Simulation summary

ScZr4N5 (I4/m) by r2SCAN => ρph(300 K) along the best-conducting direction (r2SCAN, SOC-corrected where applicable) 13.05 uOhm cm
phenacite-type germanium nitride by an optimally tuned hybrid (PBE-based) => optimally tuned short-range exact-exchange fraction 21.6 %, mean-square spread of the Wannier orbital chosen for optimal tuning 1.30 Å²
CdGeAsP (I2_12_12_1) by r2SCAN => shear elastic modulus 35 GPa, Young's modulus of elasticity 89 GPa
normal spinel magnesium aluminate by r2SCAN+rVV10 => mean atomic volume 9 Å³ per atom; vs experimental value: volume = 9.42 Å³/atom (diffraction)
MgVO3 (Cmcm) by Meep, on r2SCAN+U with the gap of HSE06 => wire-grid polarisation extinction ratio for 365 nm light 0.0 dB, pass-axis transmittance of the wire grid at 365 nm 96 %
α-SrSiO3 (C2/c) by r2SCANh => net magnetization 0.0 Bohr magnetons per atom
Li2NiO3 (C2/m) by r2SCAN+U => BTE-calculated LTC along the a axis at 300 K using r2SCAN+U 14.72 W/mK, lattice thermal conductivity along the b axis at 300 K (BTE, r2SCAN+U) 13.57 W/mK, κL along c at 300 K (r2SCAN+U, phonon BTE) 8.19 W/mK, maximum directional κL at 300 K from the r2SCAN+U phonon Boltzmann transport equation 14.72 W/mK, Λ50 (r2SCAN+U phonon BTE, 300 K) 24.2 nm, κl,avg (300 K, isotopically pure, BTE, r²SCAN+U) 12.14 W/mK
HfSe2S (P2_1/m), (101) slab by r2SCAN+rVV10 => specific surface energy 0.4 J m-2